| Formula | Space group | Case | Functional | Result | observed |
|---|---|---|---|---|---|
| PdCs2C2 | P-3m1, trigonal | - | r2SCAN+D3(BJ)-ATM | volume 29.0 Å^3/atom | volume = 29.02 Å³/atom (diffraction) |
| ZnHgO2 | Cmmm, orthorhombic | uniaxial strain ε = +3.6% along [100] | PBE | a 8.341 Å; unit cell dimension b 9.205 Å; unit-cell parameter c 3.351 Å; mass density 7.694 g/cm^3; mean nearest-neighbour (NN) spacing 2.068 Å; minimum first-shell coordination distance d_min of Zn 1.993 Å | - |
| ZrHfO4 | P-4m2, tetragonal | under biaxial strain of -2.25% in the (001) plane | PBEsol | calculated minimum direct energy gap 4.511 eV | - |
| Ga2In2PAs3 | R3m, rhombohedral | - | PET-OMat-S (machine-learned potential) | volume 26.0 Å^3/atom | - |
| Au3La | Fm-3m | - | vdW-DF-cx | volume 21.7 Å^3/atom | - |
| Ta2O5 | I4/mmm, tetragonal | - | LDA | calculated minimum direct energy gap 1.618 eV | Ta2O5 (Amm2): band gap = 4.0 eV (powder, diffuse reflectance) |
| In2Ga3PAs4 | R3m | at 2 GPa | PET-MAD-S 1.6+D3(BJ) (machine-learned potential) | volume 23.4 Å^3/atom | - |
| rutile-type SiO2 | - | - | PBE | calculated energy band gap 5.15 eV | optical gap = 8.75 eV (single crystal, 290 K, optical absorption threshold) |